PBEsol run on kesterite SnMnCu2S4, lattice parameters set to Cu2MgSnS4 values finished: mean density of states in a window of roughly ±0.2 eV centred on EF = 0.104 states/eV per atom, spin polarization around the Fermi energy = -4.56 %, maximum spin magnetic moment on a single atom = 4.044 μ_B; vs measured: unstrained SnMnCu2S4 (I-42m): ordered moment 4.28 μB (single crystal, for Mn, 2 K, single-crystal neutron diffraction)